DFT results

Calculations on VRh2Sn in #139 with LDA yield a net spin moment of 0.33 μ_B/atom.
With r²SCAN, we obtain for wurtzite GaP in P63mc (+3% biaxial strain in the (11-20) plane) a strain energy per atom of 21.19 meV atom⁻¹ and an average of the two in-plane principal stresses (tension taken as positive) of 5.494 GPa.
Calculations on Pd3PtGe4 in #6 with HSE12s+SOC yield an average DOS within approximately ±0.2 eV of the Fermi level of 0.248 states/eV per atom.
Calculations on PdAuCu2 in R3m with PET-OMat-S (machine-learned potential) yield a C44 of 37.26 GPa, a Hill-averaged Poisson ratio of 0.373, a polycrystalline longitudinal sound velocity of 4.013 km/s, a transverse elastic wave velocity in the polycrystal of 1.805 km/s and a Debye temperature (elastic) of 248.8 K.
With LDA, we obtain for TiSi2-type titanium digermanide (-0.5% axial strain in the [001] direction) (remark: without LO-TO splitting) a highest optical phonon frequency at Γ of 329 cm^-1.
Calculations on Be2ZnCdSe4 in #6 with r²SCAN yield an electron band mass of 0.20 mₑ.
Calculations on Pb2GeSi7 in #160 with GGA-PBEsol (remark: doubtful: two programs disagree under PBEsol; metallic, and in good metals electrons carry most of the heat; the lattice part leaves out scattering by electrons, so may be too high) yield an average κL at 300 K of 16.03 W m⁻¹ K⁻¹, a κL (⊥ c, 300 K) of 20.92 W m⁻¹ K⁻¹ and an isotropic average of the lattice thermal conductivity tensor at 300 K in the absence of isotopic disorder of 16.99 W m⁻¹ K⁻¹.
Calculations on Sr2P in #141 with HSE06 yield a formation enthalpy of -0.91 eV atom⁻¹.
Calculations on InB3As2Sb2 in #5 with PET-OMat-S (machine-learned potential) yield an atomic volume of 19.5 Å^3/atom.
Calculations on NaLuPo2 in #166 with vdW-DF-C09 (remark: without LO-TO splitting) yield a highest optical phonon frequency at Γ of 170 cm^-1.
Calculations on Zr2AgAl in #123 (+1% axial strain in the [110] direction) with HSE06 (remark: doubtful: the average over energy may be far from the value at the Fermi level itself, and can even change the other way) yield an average DOS within approximately ±0.2 eV of the Fermi level of 0.613 states/eV per atom.
With r²SCANh, we obtain for Ba4SeTe3 in Pmmm (-0.8% biaxial strain in the (001) plane) a computed lowest direct bandgap of 2.453 eV.
With r²SCAN, we obtain for GeV3C3Sn in Amm2 a K0 of 139 GPa.
Calculations on ScHf4Cu in #123 with MS0 yield a formation enthalpy of -0.05 eV atom⁻¹.
With r²SCAN, we obtain for In2Al2As3Sb in #160 an atomic volume of 27.1 Å^3/atom.
With GGA-PBEsol, we obtain for NbFeCoSi in #216 an average DOS within approximately ±0.2 eV of the Fermi level of 0.325 states/eV per atom, a mean carrier speed at the Fermi energy of 2.574 10⁵ m/s, a spin polarization near EF of 86.04 % and a max. atomic spin moment ms of 1.113 μ_B.
With SevenNet-0 (machine-learned potential), we obtain for VNi6Bi in #123 ((001) in-plane biaxial strain of -2%) an atomic volume of 12.3 Å^3/atom.
Calculations on K2AlH5 in #123 with PET-OMAD-S (machine-learned potential) yield a K0 of 19 GPa.
Calculations on Mg2Zn5Se7 in #160 with CAM-B3LYP yield a computed lowest direct bandgap of 5.122 eV.
With GGA-PBEsol, we obtain for ZnGeTeO6 in #149 an electron band mass of 0.25 mₑ.
Calculations on Zr8Co2NiPt in P422 with r²SCAN yield an atomic volume of 18.8 Å^3/atom.
With WC, we obtain for Ba2Sr3Pd in #12 an atomic volume of 43.5 Å^3/atom.
Calculations on 4H-zinc sulfide (+1% axial strain in the [11-20] direction) with LDA yield an atomic volume of 18.8 Å^3/atom. As measured, unstrained ZnS (4-layer polytype, P63mc) has a volume of 19.81 Å³/atom (diffraction).
With r²SCAN, we obtain for W2NbSb in #131 (at the lattice parameters of Ta2NbSb) an average DOS within approximately ±0.2 eV of the Fermi level of 0.565 states/eV per atom.
Calculations on baddeleyite-type titanium dioxide with optB88-vdW yield a computed bandgap energy of 2.26 eV. Experimentally, TiO2 (phase not stated) has a band gap of 3.2 eV (pure).
With GGA-PBEsol, we obtain for NaPt2Te3 in #166 a lowest optical-branch frequency at the BZ center (negative for an imaginary mode) of 31.60 cm^-1.
Calculations on Mg2Rh3In in Cmmm (-2.25% uniaxial strain along [100]) with GGA-PBEsol (remark: without LO-TO splitting) yield a highest optical phonon frequency at Γ of 323 cm^-1.
Calculations on Ga5N2Sb3 in #160 with BEEF-vdW yield a formation enthalpy of 0.20 eV atom⁻¹.
With PET-OMat-S (machine-learned potential), we obtain for ScCu2In3 in #191 (remark: without LO-TO splitting) a highest optical phonon frequency at Γ of 235 cm^-1.
With r²SCAN, we obtain for RuCuNiAl3 in #156 a ρλ product along [001] of 9.598 10⁻¹⁶ Ω m².
Calculations on CaFeRuGe2 in I-4m2 with r²SCAN+rVV10 yield an average DOS within approximately ±0.2 eV of the Fermi level of 0.368 states/eV per atom, a spin polarization near EF of -4.07 % and a max. atomic spin moment ms of 2.643 μ_B.
Calculations on Rb2AuBr in #160 with GGA-PBEsol yield a K0 of 12 GPa.